| Formula | Symmetry | System | Method | Remark | Result | experimental value |
|---|---|---|---|---|---|---|
| Sr3LaTa2Fe2O12 | #1 | no spin | HSE06 hybrid DFT | - | computed Eg 0.00 eV | - |
| InGa4N2As3 | #160 | - | DFT (PBEsol) | - | computed Eg 0.00 eV | - |
| Rb2CoF4 | #139 | +1% uniaxial strain along [110] | HSE06 hybrid DFT | - | largest local spin magnetic moment μ_spin 2.787 Bohr magnetons | - |
| TiWPt2Si2 | #11 | - | LAK | - | electronic density of states near the Fermi level (within about 0.4 eV) 0.519 states/eV per atom | - |
| BeCu2GeO4 | #82 | - | DFT (PBEsol) | - | formation energy from the elements -1.36 eV per atom | - |
| GdCoC2 | Cc | - | DFT (PBEsol) | - | formation energy from the elements -0.42 eV per atom | - |
| CaNi2Pd2In6 | #38 | - | r2SCAN meta-GGA | - | electronic density of states near the Fermi level (within about 0.4 eV) 0.400 states/eV per atom | - |
| HfNb2AlC2 | #194 | - | PET-OMAD-S (machine-learned potential) | without LO-TO splitting | highest-frequency Γ mode without LO–TO splitting 702 cm^-1 | - |
| chalcopyrite AgAlS2 | I-42d | at 1 GPa | vdW-DF-cx | - | atomic volume 21.0 Å³/atom | AgAlS2 (I-42d) at ambient pressure: volume 20.80 Å³/atom (diffraction) |
| Sn2Te3 | #166 | +3% biaxial strain in the (0001) plane | DFT-LDA | doubtful | strain energy 7.059 meV per atom | - |
| ordered Mg0.5Zn0.5SiO3 | #156 | - | r2SCAN meta-GGA | - | formation energy from the elements -2.21 eV per atom | - |
| Pb4CdTe5 | #71 | - | r2SCAN meta-GGA | - | formation energy from the elements -0.48 eV per atom | - |
| Ca3Cu2O4Cl2 | #139 | +2% biaxial strain in the (100) plane | PET-OMat-S (machine-learned potential) | - | strain energy 3.839 meV per atom; average in-plane normal stress (+ tensile, − compressive) 2.020 GPa | - |
| Ba3CaSn2O9 | P-3m1 | -1% biaxial strain in the (10-10) plane | vdW-DF2 | - | atomic volume 16.3 Å³/atom | - |
| ordered GeS0.2Te0.8 | #166 | - | AM05 | - | atomic volume 24.3 Å³/atom | - |
| Al2Se3 | #44 | - | AM05 | - | hole effective mass (harmonic mean over directions) 0.914 m_0 | - |